{"compound": "rhombohedral RhRbSe2", "space_group": "R-3m", "method": "DFT (PBEsol)", "formation enthalpy [eV per atom]": -0.71}
{"compound": "Sb2O5", "space_group": "C2/c", "experiment": "formation enthalpy = -971.9 kJ/mol (298 K, Barin thermochemical tables)", "method": "TM", "formation enthalpy [eV per atom]": -1.49}